Calculated properties

Formula & Space group & System & Method & Remark & Result & lab value \\
\hline
CoNiO4 & - & sheet, +2% uniaxial strain along a shortest lattice vector, other dimensions held & PBE & - & total magnetic moment per atom 0.17 μ_B/atom & - \\
PrCo4P12 & Im-3, #204 & - & PBE & - & ΔH$_{f}$ -0.56 eV per atom & - \\
In$_{3}$Al$_{4}$P$_{5}$As$_{2}$ & #8 & +1.2% shear, axes [001] and [010] & PET-MAD-S 1.6+D3(BJ) (machine-learned potential) & - & strain-induced change in total energy 0.528 meV atom⁻¹; shearing stress 0.588 GPa & - \\
wolframite-type ScNbO4 & P2/c & -1% biaxial strain in the (001) plane & r2SCAN & - & unit-cell parameter a 4.780 angstrom; cell length b 5.638 angstrom; c-axis lattice parameter 5.144 angstrom; ρ$_{calc}$ 4.838 g/cm^3; mean nearest-neighbour (NN) spacing 1.941 angstrom; d$_{min}$(O–first shell) 1.878 angstrom & - \\
Hg2SeTe & P3m1 & on the lattice of Cd2SeTe & r²SCANh & doubtful: the k-mesh, or the interpolation on it, may be too coarse & calculated lowest direct bandgap 0.237 eV & - \\
hcp tin & - & - & SCAN & doubtful & mean magnitude of the group velocity on the Fermi surface 12.95 10⁵ m/s & - \\
NiPd$_{2}$In & #216 & external pressure of 6 GPa & PBEsol & - & density of electronic states g(E) within roughly 0.2 eV on either side of the Fermi level 0.504 states/eV per atom; mean magnitude of the group velocity on the Fermi surface 5.277 10⁵ m/s & - \\
Al4Se3S & P3m1 & - & PBE+D3(BJ) & - & electron effective mass 0.48 m_0 & - \\
La$_{2}$MnCoSi$_{2}$ & #115 & +1.2% uniaxial deformation along [110] & PBEsol & - & density of electronic states g(E) within roughly 0.2 eV on either side of the Fermi level 0.895 states/eV per atom; strain-induced change in total energy 1.561 meV atom⁻¹ & - \\
HfZrTe2Se2 & - & two-dimensional structure & HSE06 & doubtful: the step to a band edge, which was taken from another method's bands, may not hold here & calculated lowest direct bandgap 0.301 eV & - \\
In2Ga3P5 & R3m & - & r²SCAN+rVV10 & - & electron effective mass 0.15 m_0 & - \\
Al2InGaO6 & P-6m2 & - & MACE-MPA-0+D3(BJ) (machine-learned potential) & - & atomic volume 11.0 Å^3/atom & - \\
ordered Sn$_{0.5}$Si$_{0.5}$C & #156 & P3m1 chemical order, 12% hetero-pairs & PBEsol & - & atomic volume 13.1 Å^3/atom & - \\
BiInSe$_{2}$Te & - & two-dimensional structure & revTPSS & - & calculated energy gap 0.00 eV & - \\
Fe$_{4}$Co$_{5}$Pt & #65 & +1% uniaxial deformation along [001] & EAM (force field) & - & atomic volume 11.6 Å^3/atom & - \\
SnPb$_{4}$C$_{3}$Ge$_{2}$ & #156 & - & PET-MAD-S 1.6 (machine-learned potential) & - & atomic volume 22.5 Å^3/atom & - \\
ScSbSe$_{2}$Te & - & two-dimensional structure & LDA & - & unit-cell parameter a 3.939 angstrom; mean nearest-neighbour (NN) spacing 2.763 angstrom; height difference Δz between the highest and lowest atoms 6.663 angstrom; d$_{min}$(Sc–first shell) 2.776 angstrom; longest Sc–neighbour distance in the first coordination sphere 2.791 angstrom & - \\
Ga$_{3}$Al$_{3}$N$_{5}$As & #8 & - & r2SCAN & - & density of electronic states g(E) within roughly 0.4 eV on either side of the Fermi level 0.042 states/eV per atom & - \\
LaGa$_{2}$ & #191 & biaxially strained by +1% in the (0001) plane & PET-OMat-S (machine-learned potential) & - & strain-induced change in total energy 2.061 meV atom⁻¹; average of the two in-plane principal stresses (tension taken as positive) 1.362 GPa & - \\
LiAsZr$_{2}$O$_{6}$ & #123 & - & WC & - & calculated lowest direct bandgap 1.036 eV & - \\
tin monosulfide (SnS) & - & two-dimensional structure & PBEsol & - & calculated lowest direct bandgap 1.288 eV & - \\
ordered Sc$_{0.5}$Al$_{0.5}$N & #123 & biaxially strained by +2% in the (001) plane & r²SCAN0 & - & calculated energy gap 2.95 eV & - \\
ZrPtS$_{4}$ & #10 & -1.5% uniaxial deformation along [010] & vdW-DF-C09 & - & electron effective mass 0.41 m_0 & - \\
strontium hydride (SrH$_{2}$) & #225 & - & r2SCAN & - & atomic volume 16.8 Å^3/atom & SrH2 (Pnma): volume = 14.93 Å³/atom (293 K, diffraction) \\